Simulation summary

Compound & Space group & Case & Method & Volume [Å^3/atom] & lab value \\
\hline
Sr5Ag & P4/mmm & -2% biaxial strain in the (100) plane & DFT-HSE06 & 46.2 & - \\
α-Zn3P2 & P42/nmc & - & PET-OMat-S+D3(BJ) (machine-learned potential) & 18.0 & volume 18.59 Å³/atom (diffraction) \\
ReSTe & F-43m & +1% biaxial strain in the (111) plane & PET-OMat-S (machine-learned potential) & 22.1 & unstrained ReSTe (F-43m): volume 21.11 Å³/atom (296 K, diffraction) \\
Al$_{4}$Ga$_{4}$Sb$_{5}$As$_{3}$ & P3m1 & -1.5% (11$\bar{2}$0) biaxial strain & optPBE-vdW & 27.3 & - \\